First-principles data

trigonal selenium (+3% shear strain between [11-20] and [0001]) was studied in SCAN+rVV10 (remark: doubtful: it relaxed to a cell whose proportions differ from the given one's by over 8%), where its calculated minimum vertical band gap equals 1.195 eV. In experiments on unstrained Se (P3221), the smallest direct gap is 1.95 eV (at an unstated temperature).
triclinic Rb₂Al₂Se₃S in No. 1 (at 2 GPa) was studied in GGA-PBEsol, where its calculated minimum vertical band gap equals 2.934 eV.
triclinic PdO₂F₂ in No. 2 (at 1 GPa) was studied in HSE06+D3, where its calculated minimum vertical band gap equals 2.358 eV.
C6H12 in P21/c (at 2 GPa) was studied in HSE06+D3, where its calculated minimum vertical band gap equals 8.567 eV.
Within HSE06@PBE, tetragonal KLaZrSnO₆ in No. 82 (+2% biaxial strain in the (110) plane) is found to have a calculated minimum vertical band gap of 5.621 eV.
Within RS-DDH, monoclinic K₂SrZn₂S₄ in No. 12 is found to have a calculated minimum vertical band gap of 3.960 eV.
Within LAK, Zr3N4 in R-3m is found to have a calculated minimum vertical band gap of 1.623 eV. When Zr3N4 (cubic Th3P4 type, I-43d) is measured, the band gap is 1.6 eV (direct; spectroscopy combined with theory, soft X-ray spectroscopy).
triclinic Ge₂BiSbTe₅ in No. 1 was studied in r2SCAN meta-GGA (remark: doubtful: the gap is so narrow that the bands may be crossed or inverted), where its calculated minimum vertical band gap equals 0.293 eV.
Within HSE06 hybrid DFT, alpha-yttrium sulfide fluoride is found to have a calculated minimum vertical band gap of 2.237 eV, a VRH shear modulus G of 59.12 GPa, a Young's modulus (Voigt–Reuss–Hill average) of 150.9 GPa, an elastic stiffness constant C11 of 187.6 GPa, an elastic stiffness constant C12 of 77.66 GPa and an elastic stiffness constant C13 of 75.35 GPa.
monoclinic ordered PdSe₀.₅S₁.₅ in No. 4 (-1.6% biaxial strain in the (001) plane) was studied in HSE06 hybrid DFT, where its calculated minimum vertical band gap equals 1.794 eV.
Ag3VTe4 in P-43m was studied in HSE06 hybrid DFT, where its calculated minimum vertical band gap equals 1.477 eV and its harmonic mean of the directional hole effective masses equals 0.478 mₑ.
Within B3PW91, triclinic BiSb₃P₄Se₄ in No. 1 is found to have a calculated minimum vertical band gap of 1.629 eV.
trigonal LaZrNbO₆ in No. 163 was studied in DD-PBE0, where its calculated minimum vertical band gap equals 6.061 eV.
rhombohedral Pb₂Y₂ZnW₂O₁₂ in No. 148 (+0.5% biaxial strain in the (0001) plane) was studied in HSE06 hybrid DFT, where its calculated minimum vertical band gap equals 3.754 eV.
trigonal BaMn₂O₈ in No. 164 was studied in r2SCAN+D3(BJ), where its calculated minimum vertical band gap equals 1.971 eV.
Within AM05, tetragonal Li₂SrGeSe₄ in No. 121 (at 1.5 GPa) is found to have a calculated minimum vertical band gap of 1.425 eV.
Within HSE06 hybrid DFT, monoclinic Na₂HgSnSSe₃ in No. 8 is found to have a calculated minimum vertical band gap of 1.653 eV.
Within HSE06+D3(BJ), triclinic C₆H₂B₂Cl₂O₄ in No. 2 (at 4 GPa) is found to have a calculated minimum vertical band gap of 4.350 eV.
h-tungsten(VI) oxide in No. 191 (+3.38% shear strain between [1-100] and [0001]) was studied in GGA-PBEsol, where its calculated minimum vertical band gap equals 1.336 eV. In experiments on unstrained WO3 (P21/c), the smallest direct gap is 3.5 eV (direct optical gap, photoelectrochemical).
Within r2SCAN+D3(BJ), hexagonal Al₃B₅N₈ in No. 187 (at 2 GPa) (remark: doubtful: the cells may differ in a second way, such as a distortion that only some of them made, so their differences needn't come from the stated change) is found to have a calculated minimum vertical band gap of 0.167 eV.
Within r2SCAN meta-GGA, tetragonal Cs₂SnH₅F in No. 107 is found to have a calculated minimum vertical band gap of 2.905 eV.
Within HSE06 hybrid DFT, hexagonal Na₃Sr₃Sb₂Bi in No. 189 is found to have a calculated minimum vertical band gap of 1.211 eV and a harmonic mean of the directional hole effective masses of 0.271 mₑ.
rhombohedral MgInGaSiO₆ in No. 146 was studied in vdW-DF-cx, where its calculated minimum vertical band gap equals 3.094 eV.
cubic Ba₂TlSbO₆ in No. 225 was studied in r2SCANh, where its calculated minimum vertical band gap equals 1.032 eV.